First-principles data

compound  space group  system  method  result  expt.
CuAu-type BiNa  -  -  r²SCAN  calculated band gap Eg 0.00 eV  band gap 0 eV (L1_0, a metal, no gap)
AgSr2LiH6  P4/mmm  -  r²SCAN  volume 11.9 Å³/atom  -
Hf2NCl2  R-3m  wavelength: 633, thickness: 10  r²SCAN  C* 11; solar absorptivity of a planar surface 48 %; visible light transmittance of a 10 nm thick film 67 %; width of the photon-energy range with indefinite permittivity 1.21 eV  -
Y2H5  P4/mmm  -  linear response in PBEsol  EPC constant λ 0.34  -
PbBa2TlO6  R-3  -  r2SCAN, from the optical spectrum  ωp,intra 2.63 eV  -
CsSbO2  C2/c  -  a fit to the RPA's screening (on r2SCAN's bands)  screening wave vector 1.22 Å⁻¹  -
AlLa3  Pm-3m  -  linear response in PBEsol  EPC constant λ 1.64  electron–phonon coupling constant 0.88 (single crystal, by McMillan's formula, McMillan equation)
SnNiLi  R-3m  -  PBEsol  total magnetic moment per atom 0.00 μB/atom  -
K4SeS  R-3m  -  r2SCAN with independent particles and HSE06's gap, at long wavelengths  static birefringence Δn (IPA) 0.001; independent-particle refractive index in the long-wavelength limit 1.78  -
Zn2Cu2Y5Ca3  Pm  -  r²SCAN  ρ_calc 4.29 g/cc; energy relative to competing phases 72 meV atom⁻¹; E_coh per atom 3.27 eV per atom; DOS(EF) 0.69 per eV per atom  -
W2AlLi3O9  P3c1  -  HSE06  calculated band gap Eg 4.40 eV  -
lithium cadmium vanadate  I-4  -  r²SCAN  total magnetic moment per atom 0.00 μB/atom  -
VZnRbO4  P31c  -  r²SCAN  total magnetic moment per atom 0.00 μB/atom  -
gallium monoxide  Cmc2_1  -  r2SCAN+rVV10  ρ_calc 4.67 g/cc; energy relative to competing phases 21 meV atom⁻¹; E_coh per atom 4.71 eV per atom  -
AlTa2ZrC2  P6_3/mmc  -  r²SCAN  E_f -0.74 eV per atom  -
InLi4NaO4  P2/m  start: r²SCAN  GW (G0W0@r2SCAN)  calculated band gap Eg 5.74 eV  -
TlBH4  P4/nmm  -  r²SCAN  scattering efficiency S of the strongest band at Raman shifts from 1800 to 2800 cm⁻¹ 1032.2 10⁻⁹ per cm and steradian  -
Y2BaTe4  Pnma  -  HSE06  calculated minimum direct energy gap 1.42 eV  -
Be3ThLa2Si3  I4_1md  -  r2SCAN+rVV10  ρ_calc 5.76 g/cc; energy relative to competing phases 45 meV atom⁻¹; E_coh per atom 5.15 eV per atom; DOS(EF) 0.35 per eV per atom  -
SnMgS2  I4_1/amd  -  r2SCAN+rVV10  volume 21.2 Å³/atom  -
PbCa3N  Pnma  -  r²SCAN  E_f -0.91 eV per atom  -
Zr2BBr2  R-3m  -  r2SCAN+rVV10  volume 21.0 Å³/atom  -
ordered Ga0.5Al0.5Sb  Pmc2_1  -  r2SCAN+rVV10  CBM effective mass 0.16 m_e  -
PoS2  P-3m1  -  HSE06  calculated band gap Eg 1.09 eV  -
AlO2CN  Pmmn  -  r2SCAN, of the electrons alone, at long wavelengths  index of refraction 1.674; Δn 0.379  -
triclinic iridium ditelluride  -  -  r2SCAN+rVV10  signed spin polarisation of the current (majority +, minority −) 0.0 %; rms electron velocity at the Fermi level 5.83 10⁵ m/s; lowest plasma frequency ωp along any direction 1.71 eV; ρλ product 28.7 10⁻¹⁶ Ω m²; (ρλ)_min (best transport axis) 16.3 10⁻¹⁶ Ω m²; highest ρλ among the transport axes 90.9 10⁻¹⁶ Ω m²  -
NaHf2CO2  P-3m1  -  r²SCAN  ρ_calc 9.61 g/cc; energy relative to competing phases 16 meV atom⁻¹; E_coh per atom 6.78 eV per atom; DOS(EF) 0.14 per eV per atom  -
WTa2Ti  F-43m  -  r2SCAN+rVV10  total magnetic moment per atom 0.00 μB/atom  -
AgNdSb2  P4/nmm  -  r2SCAN+rVV10, from the Fermi surface  direction-averaged plasma frequency 4.61 eV  -
NbK3Se4  I-43m  -  HSE06  calculated minimum direct energy gap 2.54 eV; ρ_calc 3.30 g/cc; energy relative to competing phases 32 meV atom⁻¹  -
MgGa2  P-62m  -  r²SCAN  energy relative to competing phases 31 meV atom⁻¹  -
InLiI2  P6_3/mmc  -  HSE06  calculated minimum direct energy gap 2.89 eV  -